r2SCAN+D4 run on zircon-type ytterbium orthovanadate finished: volume = 12.8 Å³ per atom [observed: volume 12.87 Å³/atom (diffraction)]